Compound; Symmetry; Case; Method; Remark; Result; experimental value
Ca₇GeTe₈F₄₈(011̄5) slab; R3m, #160; -; DFT-r2SCAN; perhaps lowered by a distortion; surface energy 0.18 J/m2; -
BaThSbS; P4/nmm, #129; -; r²SCAN+rVV10; -; volume 31.9 Å³/atom; -
V₂Mo₃O₁₂; P1, #1; -; r²SCAN+U; -; volume 17.2 Å³/atom; -
Ca3CdTa4O14; R-3m; -; DFT-HSE06; -; computed least direct gap 4.47 eV; -
rutile SnO2; P42/mnm; -; DD-RSH-CAM with spin-orbit coupling; -; computed band gap 4.14 eV; band gap 3.7 eV (rutile)
TlAgMgCdSe₄; I4̄, #82; -; DFT-HSE06; -; "computed least direct gap 0.98 eV; computed band gap with spin-orbit coupling 0.89 eV"; -
antiperovskite Ca₃SnO; -; -; DFT-HSE06; -; "computed least direct gap 0.37 eV; computed band gap with spin-orbit coupling 0.23 eV"; -
Ba₂WO₅; Pnma, #62; -; DFT-HSE06; -; "computed least direct gap 4.42 eV; computed band gap with spin-orbit coupling 4.33 eV; density 7.28 g/cm³; energy above competing phases -21 meV/atom"; band gap 3.9 eV (powder, UV-vis diffuse reflectance)
TlIn7P8; F-43m; (110) surface; r²SCAN+rVV10; -; surface energy 0.82 J/m2; -
La₂NiP; Cmcm, #63; -; DFT (LDA); -; "shear modulus 29 GPa; Young's modulus 75 GPa"; -
Na₅Fe₆O₁₂; P1̄, #2; -; r²SCAN+U+rVV10; -; "density 4.25 g/cm³; energy above competing phases 38 meV/atom; states at Fermi level 0.20 per eV per atom"; -
hexagonal YGaO₃; P6₃cm, #185; -; DFT-HSE06; -; computed least direct gap 4.76 eV; -
GaSiAsSe; R3m; -; DFT-r2SCAN; -; volume 24.8 Å³/atom; -
Ba₂CaH₆; Fm3̄m, #225; -; DFT-r2SCAN; -; electronic permittivity by r2SCAN 4.15; -
CuAu₂; I4/mmm, #139; -; r²SCAN with the RPA's correction; -; mean energy of a set of vacancies with the RPA's correction 1.02 eV; -
Fe₆Au₂Si; I4/mmm, #139; -; DFT-r2SCAN; -; "density 10.81 g/cm³; energy above competing phases 70 meV/atom; cohesive energy 4.43 eV/atom; states at Fermi level 0.38 per eV per atom"; -